Calculated properties

Compound  Symmetry  Theory  Calculated band gap [eV]  experiment
monoclinic C12H22Br2  C2/c  HSE06  3.59  -
orthorhombic GdRb5O4  Pmmn  HSE06  3.04  -
monoclinic SnHgTlBr5  C2/c  r2SCAN+rVV10  1.80  -
MnFeRu4Ga2  P4/mmm  r2SCAN  0.00  -
triclinic PuH2Cl8  P-1  r2SCAN+rVV10  0.62  -
high-temperature barium metasilicate  -  HSE06  6.38  -
orthorhombic CrK2F5  Pnma  r2SCAN+U  4.02  -
trigonal Ru2HgO6  P-31m  HSE06  1.43  -
triclinic C12H12N2O5S  P-1  HSE06  2.48  -
tetragonal NbLi2KSe4  I-42m  HSE06  2.34  -
monoclinic VGa2AgO6  C2/c  r2SCAN  2.48  -
CaLa3Y2Te6  C2/m  r2SCAN+rVV10  0.00  -
monoclinic Co2Y2Si2C  C2/m  HSE06  0.00  -
monoclinic PuAu2Na2Se4  C2/m  HSE06  0.00  -
Sr2Pd12Si7  P-6  HSE06  0.00  -
B1 scandium arsenide  -  HSE06  0.00  band gap 0 eV (metallic, no gap)